Calculations on AgSeCN (R3m, #160) with r²SCAN yield an E_form of 0.33 eV atom⁻¹.
Calculations on schafarzikite-type MnSb2O4 with r2SCAN+U yield an E_form of -1.67 eV atom⁻¹.
Calculations on Tb5Se6 (C2/m, #12) with r2SCAN+rVV10 yield an E_form of -2.16 eV atom⁻¹.
With HSEsol, we obtain for Sn7TiMg8As16 (I-4, #82) an E_form of -0.39 eV atom⁻¹.
Calculations on UBr3F (C2/m, #12) with r2SCAN+D4 yield an E_form of -2.18 eV atom⁻¹.
Calculations on Mg16Sn15SiO48 (R3) with r2SCANh yield an E_form of -2.34 eV atom⁻¹.
Calculations on GaMn7Na32O32 (P1, #1) with r2SCAN+U yield an E_form of -1.74 eV atom⁻¹.
Calculations on Bi2RhLa (P4/nmm, #129) with r2SCAN+rVV10 yield an E_form of -0.73 eV atom⁻¹.
Calculations on Fe4CaO6 (Cmcm, #63) with r²SCAN yield an E_form of -1.87 eV atom⁻¹.
With r2SCAN+U, we obtain for TiFe2O5 (C2/c, #15) an E_form of -2.27 eV atom⁻¹. In the lab, TiFe2O5 (pseudobrookite, Cmcm) shows a formation enthalpy of -1753.5 kJ/mol (298 K).
With r²SCAN, we obtain for BeHg7Sr8S16 (P-1, #2) an E_form of -1.33 eV atom⁻¹.
With HSE06, we obtain for Fe8MnLi16B7O32 (C2, #5) an E_form of -2.13 eV atom⁻¹.
With r²SCAN, we obtain for In3Li8 (R-3m, #166) an E_form of -0.30 eV atom⁻¹.
Calculations on CuSe2 (Pa-3) with r2SCAN+rVV10 yield an E_form of -0.14 eV atom⁻¹. In experiments on CuSe2 (Pnnm), the formation enthalpy is -43.1 kJ/mol, or -0.149 eV per atom (at 298 K, by calorimetry).
With r²SCAN, we obtain for Cu4Tb3Ge4 (Immm, #71) an E_form of -0.70 eV atom⁻¹.
Calculations on CuSi (Immm, #71) with PBEsol yield an E_form of 0.00 eV atom⁻¹.
With r²SCAN, we obtain for Sr3FeTiO7 (I4mm) an E_form of -2.91 eV atom⁻¹.
With r2SCAN+U, we obtain for Mo2NbO6 (P42nm, #102) an E_form of -2.40 eV atom⁻¹.
With r²SCAN, we obtain for Ba2ZnO3 (Pnma) an E_form of -2.43 eV atom⁻¹.
With r²SCAN, we obtain for KAsSe2 (Cc, #9) an E_form of -0.73 eV atom⁻¹.
Calculations on FeDy2SbO7 (Imma, #74) with r2SCAN+U yield an E_form of -2.82 eV atom⁻¹.
Calculations on high-temperature GeSe2 with r2SCAN+rVV10 yield an E_form of -0.29 eV atom⁻¹. In experiments on it, the formation enthalpy is -102 kJ/mol (by combustion calorimetry in fluorine).
Calculations on hexagonal In2ZnS4 (P-3m1, #164) with r2SCAN+rVV10 yield an E_form of -0.76 eV atom⁻¹.
With r2SCAN+rVV10, we obtain for AgInTeSe (I212121) an E_form of -0.40 eV atom⁻¹.